Calculated properties

We ran PET-OMAD-S (machine-learned potential) on monoclinic Ni4B3 (-3% biaxial strain in the (100) plane) and found that its volume is 8.0 Å³/atom. Experimentally, unstrained Ni4B3 (C2/c) has a volume of 8.52 Å³/atom (diffraction). We ran GGA-PBE on NbNiSi (P4_2/mmc) and found that its volume is 15.7 Å³/atom.